Calculated properties

| Compound | Symmetry | System | Method | Remark | Result | experiment |
|---|---|---|---|---|---|---|
| Mg₂HgZnS₄ | I-42m | - | GGA-PBEsol | - | elastic Debye temperature θ_D 265.4 K | - |
| PbFI | P4/nmm | nanosheet, 2 layers thick | MS-PBEl | - | E_vac − E_CBM 4.11 eV | - |
| B₅P₂AsSb₂ | C2 | Se-for-Sb substitution (Se(Sb)), 1-in-8 replacement | r2SCAN+D3(BJ)-ATM | - | substitution energy E_sub 0.92 eV | - |
| Sc₄PtCu₂Ga(10-10) slab | R-3m | 4.0 Å slab | r²SCAN | - | work function Φ 3.32 eV | - |
| Na2InGaSe4 | I-4 | (100) surface, 6.7 Å film | GGA-PBEsol | - | surface energy per unit area 0.41 J m⁻² | - |
| Mn₂AlGaGe₂ | Imma | - | GGA-PBEsol | - | K_0 137 GPa | - |
| Mn₃Si₂Te₆ | P-31c | neutral Te-on-Si antisite (Te(Si)), 44-atom supercell, referenced to the pure elements | HSE06 | not the ground state; doubtful: it includes the strain energy of another functional's geometry | defect formation energy 1.71 eV | - |
| Co₃Si | P6₃/mmc | Mo-for-Co substitution (Mo(Co)), 1-in-18 replacement | r²SCAN | - | N(E) within ~0.4 eV of E_F 1.027 states/eV per atom | - |
| CuAgZnBr₄ | P222 | - | GFN1-xTB (tight binding) | doubtful: it relaxed to a cell whose proportions differ from the given one's by over 8% | cell volume per atom 29.6 Å3/atom | - |
| Zr₈Bi(001) slab | I4/mmm | 8.4 Å slab | SOGGA | - | N(E) within ~0.2 eV of E_F 1.583 states/eV per atom | - |
| wolframite-type GaTaO4 | P2/c | P substituting for Ga, 1 in 4 | mBJ | - | theoretical max. energy gap near E_F 2.662 eV; theoretical energy gap between occupied and unoccupied states 2.662 eV | undoped GaTaO4 (P2/c): band gap 4.61 eV (powder, diffuse reflectance) |
| CsNa2H2F | Immm | (010) surface, 6.9 Å film | HSE06 | - | E_vac − E_VBM 4.73 eV | - |
| YPt₃As | I4mm | - | N12 | - | N(E) within ~0.4 eV of E_F 0.457 states/eV per atom | - |
| Pt₄AuCu | P4/mmm | - | GGA-PBEsol | - | N(E) within ~0.2 eV of E_F 1.248 states/eV per atom; G_H 58.12 GPa; E_VRH 161.6 GPa; elastic constant C11 372.7 GPa; elastic constant C12 165.1 GPa; elastic constant C13 214.0 GPa | - |
| Hf₃Cu | P4/mmm | Ni-for-Cu substitution (Ni(Cu)), 1-in-8 replacement | HSE12s | - | N(E) within ~0.4 eV of E_F 0.770 states/eV per atom | - |
| Zr₅CuSb₃ | P6₃/mcm | Hf-for-Zr substitution (Hf(Zr)) (8-fold site), 1-in-20 replacement | r²SCAN | - | N(E) within ~0.4 eV of E_F 0.547 states/eV per atom | - |
| Ti₁₀CuSb₅ | C2 | neutral H interstitial defect (Hᵢ), periodic cell with 32 atoms | r2SCAN+D3(BJ)-ATM | - | N(E) within ~0.4 eV of E_F 0.802 states/eV per atom | - |
| Nb₃Pd(010) slab | Cmmm | 4.4 Å slab | HSE12s | - | theoretical E_g 0.00 eV | - |
| HfMn4In | F-43m | Ta substituting for Hf, 1 in 4 | MACE-MPA-0 (machine-learned potential) | - | substitution energy E_sub 0.40 eV | - |
| Y₂Cr₂C₃ | C2/m | - | GGA-PBEsol | - | N(E) within ~0.2 eV of E_F 0.649 states/eV per atom | - |
| TiTaIr₂(110) slab | P4/mmm | 8.2 Å slab | r2SCAN+SOC | - | work function Φ 4.60 eV | - |
| CoNiZn₂(110) slab | Fm-3m | 4.0 Å slab | GGA-PBEsol | - | theoretical E_g 0.00 eV | - |
| TiPd5Si | P4/mmm | neutral Pd-on-Si antisite, 28-atom cell | GGA-PBEsol | - | N(E) within ~0.4 eV of E_F 0.349 states/eV per atom | - |
| Pd₃Te₈ | R-3 | - | rev-vdW-DF2 | - | N(E) within ~0.4 eV of E_F 0.531 states/eV per atom | - |